Volume, by material and method

CuC3N3H4Br (P-1). Calculations give 11.88 Å³/atom with r²SCAN+D4 and 11.73 Å³/atom with r²SCAN+rVV10. In the lab it is 12.20 Å³/atom (203 K, diffraction).

freieslebenite AgPbSbS3. Calculations give 24.73 Å³/atom with r²SCAN and 23.91 Å³/atom with r²SCAN+rVV10. Experiment gives 23.67 Å³/atom (diffraction), 23.82 Å³/atom (diffraction) and 23.86 Å³/atom (diffraction).

UNb3O10 (Fddd). Calculations give 13.57 Å³/atom with r²SCAN+U. Experiment gives 13.44 Å³/atom (diffraction).

ScAg4 (I4/m). Calculations give 17.18 Å³/atom with GGA-PBEsol, 17.75 Å³/atom with r²SCAN and 18.06 Å³/atom with HSE. Measurements give 17.58 Å³/atom (diffraction).

Sb (P63/mmc). Calculations give 26.14 Å³/atom with GGA-PBEsol, 27.47 Å³/atom with GGA-PBE and 27.1 Å³/atom with r²SCAN. Measurements give 25.11 Å³/atom (diffraction).

C8H8ClN3S (P-1). Calculations give 10.78 Å³/atom with r²SCAN+rVV10. In the lab it is 11.30 Å³/atom (173 K, diffraction).

PrFe4P12 (Im-3). Calculations give 13.38 Å³/atom with LDA, 13.7 Å³/atom with HSE and 13.62 Å³/atom with GGA-PBEsol. Measurements give 14.03 Å³/atom (diffraction).

SrIn2P2 (P63/mmc). Calculations give 26.29 Å³/atom with HSE, 25.73 Å³/atom with GGA-PBEsol and 26.92 Å³/atom with GGA-PBE. Experiment gives 25.86 Å³/atom (90 K, diffraction).

C6H24N4O8 (P-1). Calculations give 7.51 Å³/atom with r²SCAN+rVV10. Experiment gives 8.08 Å³/atom (296 K, diffraction).

Yb (Fm-3m). Calculations give 35.13 Å³/atom with r²SCAN and 34.57 Å³/atom with GGA-PBE. In the lab it is 41.28 Å³/atom (diffraction).

Ca3Fe2Si3O12 (Ia-3d). Calculations give 10.54 Å³/atom with LDA, 10.99 Å³/atom with HSE and 10.96 Å³/atom with r²SCAN. In the lab it is 10.97 Å³/atom (293 K, diffraction) and 10.97 Å³/atom (293 K, diffraction).

C4H8ClN3O (P21/c). Calculations give 9.4 Å³/atom with r²SCAN+rVV10. Experiment gives 9.70 Å³/atom (120 K, diffraction).

Chevrel Mo3Se4. Calculations give 20.67 Å³/atom with GGA-PBEsol, 21.38 Å³/atom with r²SCAN+rVV10 and 22.19 Å³/atom with r²SCAN. In the lab it is 21.06 Å³/atom (diffraction).

C6H12CaO14P2 (P-1). Calculations give 9.64 Å³/atom with r²SCAN+rVV10. Experiment gives 10.33 Å³/atom (diffraction).

SnBr4 (P21/c). Calculations give 36.34 Å³/atom with r²SCAN+D3(BJ), 35.46 Å³/atom with r²SCAN+rVV10 and 32.41 Å³/atom with PET-OMAD-S+D3(BJ) (machine-learned potential). Measurements give 38.96 Å³/atom (diffraction).

Hg(HF)2(AsF6)2 (P-1). Calculations give 12.51 Å³/atom with r²SCAN+rVV10. Measurements give 13.33 Å³/atom (150 K, diffraction).